We ran vdW-DF2 on As1 Ba1 I1 Sr1 [R3m] ((11-20) plane strained biaxially by -0.8%) and found that its volume is 41.2 Å³ per atom.
When GaAl2P2As [I-4m2] (+3% biaxial strain in the (001) plane) is calculated with r²SCAN+D3(BJ), the volume is 21.7 Å³ per atom.
When A15 Ta3Au [Pm-3n] (uniaxial [001] strain of +0.5%) is calculated with EAM (force field), the volume is 19.0 Å³ per atom. As measured, unstrained Ta3Au (Pm-3n) has a volume of 17.78 Å³/atom (diffraction).
We ran r2SCAN on LiCaP [P-6m2] and found that its volume is 19.9 Å³ per atom.
When Cd2 O5 Zn3 [Imm2] is calculated with r²SCAN+rVV10, the volume is 13.3 Å³ per atom.
When Cl3 In1 K1 [R3] ((0001) plane strained biaxially by -1%) is calculated with PET-OMAD-S (machine-learned potential), the volume is 30.7 Å³ per atom.
When Ge1 Si1 Ta1 [P4/mmm] is calculated with vdW-DF2, the volume is 16.9 Å³ per atom.
When Al2 As1 Bi2 In1 [P3m1] is calculated with r2SCAN, the volume is 30.9 Å³ per atom.
We ran HSE06 on CdHg3S4 [P-43m] and found that its volume is 25.8 Å³ per atom.
When As1 Bi1 Ga4 In2 P3 Sb1 [C2] is calculated with HISS, the volume is 25.1 Å³ per atom.
When B2 N1 P1 [Pmn2_1] is calculated with PET-OMat-S (machine-learned potential), the volume is 8.7 Å³ per atom.
We ran HISS on Au1 Ga1 Se1 Te1 [Cc] and found that its volume is 26.8 Å³ per atom.
When ZnIn4N4S [R3m] (+2% biaxial strain in the (0001) plane) is calculated with PBEsol, the volume is 16.6 Å³ per atom.
When scandium monogermanide [Cmcm] is calculated with BLYP, the volume is 20.3 Å³ per atom.
We ran PET-OMat-S (machine-learned potential) on nickel diphosphide [Pnnm] and found that its volume is 13.9 Å³ per atom. Experimentally, NiP2 (C2/c) has a volume of 14.50 Å³/atom (diffraction).
When Au4 Rh1 Sc1 [C2/m] is calculated with PET-OMAD-S (machine-learned potential), the volume is 16.5 Å³ per atom.